{"formula": "CO₂", "sg": "No. 136", "case": "at 1.5 GPa", "xc": "PBEsol+D3", "conduction-band effective mass [mₑ]": 0.81}
{"formula": "ScSbSe₃", "case": "ultrathin sheet, +1.6% in-plane biaxial strain", "xc": "LAK", "conduction-band effective mass [mₑ]": 0.43}
{"formula": "Pb₂SnTeO₄Br₂", "sg": "No. 38", "case": "ε_biax = -1.2% in the (100) plane", "xc": "DFT-PBEsol", "conduction-band effective mass [mₑ]": 0.32}
{"formula": "Rb₃SbF₆", "sg": "No. 146", "case": "ε_biax = -2% in the (0001) plane", "xc": "DFT-HSE06", "conduction-band effective mass [mₑ]": 1.60}
{"formula": "15R-SiC", "xc": "mBJ", "conduction-band effective mass [mₑ]": 0.38, "measured": "electron mass = 1 m_e (15R)"}
{"formula": "cubic InP", "sg": "No. 216", "xc": "PBEsol+D3", "conduction-band effective mass [mₑ]": 0.05, "measured": "electron mass = 0.077 m_e (at Γ)"}
{"formula": "Sr₃BaSeTe₃", "sg": "No. 38", "case": "ε_biax = -1% in the (010) plane", "xc": "DFT-r2SCAN", "remark": "doubtful", "conduction-band effective mass [mₑ]": 0.37}
{"formula": "cubic Hf₃N₄", "sg": "No. 220", "case": "-2.4% uniaxial strain parallel to [111]", "xc": "DFT-r2SCAN", "conduction-band effective mass [mₑ]": 0.42}
{"formula": "PtSrI₆", "sg": "No. 166", "xc": "TASK", "remark": "doubtful", "conduction-band effective mass [mₑ]": 0.17}
{"formula": "CClN", "sg": "No. 107", "case": "at 1.5 GPa", "xc": "BLYP+D3", "conduction-band effective mass [mₑ]": 1.20}
{"formula": "Cd3Hg2S4Se", "sg": "I-4m2", "xc": "DFT-r2SCAN", "conduction-band effective mass [mₑ]": 0.07}
{"formula": "AlIn₄P₃SbAs", "sg": "No. 9", "case": "P1-type order, 100% pairs of dissimilar atoms", "xc": "DFT-PBEsol", "conduction-band effective mass [mₑ]": 0.04}
{"formula": "LiS", "sg": "No. 194", "case": "+4.5% biaxial strain parallel to (0001), zero out-of-plane strain", "xc": "DFT (LDA)", "conduction-band effective mass [mₑ]": 0.59}
{"formula": "LiMgFeO3", "sg": "Imm2", "case": "-1.5% uniaxial strain along [001]", "xc": "DFT-PBEsol", "remark": "doubtful: it relaxed to a cell whose proportions differ from the given one's by over 8%", "conduction-band effective mass [mₑ]": 2.53}
{"formula": "C₆H₂F₄O₂", "sg": "No. 14", "case": "+3% biaxial strain parallel to (010), zero out-of-plane strain", "xc": "rVV10", "conduction-band effective mass [mₑ]": 0.62}
{"formula": "Ag3GeF7", "sg": "R3m", "case": "on the lattice of Ag3TiF7", "xc": "DFT-PBEsol", "conduction-band effective mass [mₑ]": 0.43}
{"formula": "MgLa₂BaS₅", "sg": "No. 140", "case": "+2% uniaxial strain parallel to [110]", "xc": "DFT-r2SCAN", "conduction-band effective mass [mₑ]": 0.55}
{"formula": "MoCaSe₄", "sg": "No. 88", "xc": "DFT-r2SCAN", "conduction-band effective mass [mₑ]": 0.76}
{"formula": "Ca₂NCl", "sg": "No. 166", "case": "applied [11̄00]–[112̄0] shear of +3%", "xc": "DFT-PBEsol", "remark": "doubtful", "conduction-band effective mass [mₑ]": 0.56}
{"formula": "zinc-blende CdSe", "case": "ε_biax = +0.8% in the (110) plane", "xc": "DFT-HSE06", "conduction-band effective mass [mₑ]": 0.11, "measured": "CdSe (F-43m): electron mass = 0.119 m_e (film, doped, 10.5 nm, 4.2 K, cyclotron resonance)"}
{"formula": "C₁₄H₂₄Sn₂", "sg": "No. 12", "case": "at the lattice parameters of C₁₄H₂₄Ge₂", "xc": "r2SCAN+D3(BJ)", "remark": "doubtful", "conduction-band effective mass [mₑ]": 1.91}
{"formula": "PbSbSe2I", "sg": "C2/m", "case": "at 1.5 GPa", "xc": "DFT-PBEsol", "conduction-band effective mass [mₑ]": 0.22}
{"formula": "InGaSSe", "sg": "Pmn21", "case": "+1% biaxial strain in the (001) plane", "xc": "GLLB-SC", "remark": "doubtful", "conduction-band effective mass [mₑ]": 0.45}
{"formula": "AlAuBrI₃", "sg": "No. 1", "xc": "DFT (LDA)", "conduction-band effective mass [mₑ]": 0.29}
{"formula": "PtSrH₄", "sg": "No. 71", "case": "applied [001]–[100] shear of +1.12%", "xc": "HISS", "conduction-band effective mass [mₑ]": 0.30}
{"formula": "PbCs₂Te₂", "sg": "No. 72", "xc": "DFT-HSE06", "remark": "doubtful", "conduction-band effective mass [mₑ]": 1.11}
{"formula": "BeHgCd₂Te₄", "sg": "No. 8", "xc": "SCAN+rVV10", "conduction-band effective mass [mₑ]": 0.07}
{"formula": "C₆H₈As₂", "sg": "No. 14", "xc": "DFT-r2SCAN", "conduction-band effective mass [mₑ]": 0.42}
{"formula": "Al₂Ca₂O₅", "sg": "No. 71", "case": "at the lattice parameters of Sr₂Al₂O₅", "xc": "DFT-PBEsol", "conduction-band effective mass [mₑ]": 0.48}
{"formula": "ordered Hg₀.₂₅Zn₀.₇₅S", "sg": "No. 160", "xc": "GAM", "conduction-band effective mass [mₑ]": 0.16}
{"formula": "B2 SrO", "xc": "DFT-PBEsol", "conduction-band effective mass [mₑ]": 0.50, "measured": "SrO (Fm-3m): electron mass = 0.77 m_e (polaron, Hall mobility)"}
{"formula": "CAl₄Br₆O", "sg": "No. 160", "xc": "r2SCAN+D3(BJ)", "conduction-band effective mass [mₑ]": 0.88}